DFT results

formula & space group & system & method & remark & result & experiment \\
\hline
TaW3S7Te & Cm & - & r2SCAN+rVV10 & doubtful: it includes the strain energy of another functional's geometry & energy of formation -0.92 eV/atom & - \\
brookite titanium dioxide & - & +1.5% uniaxial strain along [010] & PET-OMAD-S+D3(BJ) (machine-learned potential) & - & volume 10.5 Å³/atom & unstrained TiO2 (Pbca): volume 10.72 Å³/atom (diffraction) \\
β′-ZnAg & Pm-3m & - & r²SCAN & doubtful & mean Fermi velocity 14.67 10⁵ m/s & - \\
MgZnO2 & R3m & - & LDA & - & volume 11.5 Å³/atom & - \\
Ba2AlTaSe6 & P4/mmm & - & GGA-PBE & - & density 5.906 g/cm³; mean distance to the nearest neighbour 2.735 Å; lattice constant a 5.104 Å; lattice constant c 10.32 Å; mean distance from the Ta site to its 6 nearest neighbours 2.553 Å & - \\
MoReS4 & - & 2D sheet, +1% biaxial strain in its plane & optB88-vdW & - & work function 4.64 eV & - \\
ordered PbHf0.5Ti0.5O3 & Pmm2 & - & GGA-PBEsol & without LO-TO splitting & top optical phonon 721 cm-1 & - \\
Pt4GeSi3 & Pm & - & MACE-MPA-0 (machine-learned potential) & - & volume 15.6 Å³/atom & - \\
NaInF4 & R-3m & - & GGA-PBEsol & - & volume 12.8 Å³/atom & - \\
ordered Ga1.5Al0.5O3 & Cm & - & RPBE & - & calculated smallest direct gap 2.891 eV & Ga1.5Al0.5O3 (alloy, monoclinic beta, C2/m): band gap 5.15 eV (film, XPS energy loss onset) \\
PtNiCu2 & C2/m & - & EAM (force field) & - & volume 11.7 Å³/atom & - \\
FeCo2Pt & Pmm2 & - & EAM (force field) & - & bulk modulus 203 GPa & - \\
zirconium disulfide & Pca2_1 & - & GGA-PBEsol & - & mean electron mass 0.81 m_e & - \\
ordered In0.5Ga0.5N & P-4m2 & +1% biaxial strain in the (001) plane & GFN1-xTB (tight binding) & - & lowest optical phonon at the zone centre (negative if imaginary) 103.6 cm⁻¹ & - \\
CaNi4O8 & R-3m & -3.6% biaxial strain in the (0001) plane & GGA-PBE & - & strain normal to the (0001) plane 2.429 % & - \\
WSeTe & - & 2D sheet & GGA-PBEsol & - & electron affinity 3.60 eV & - \\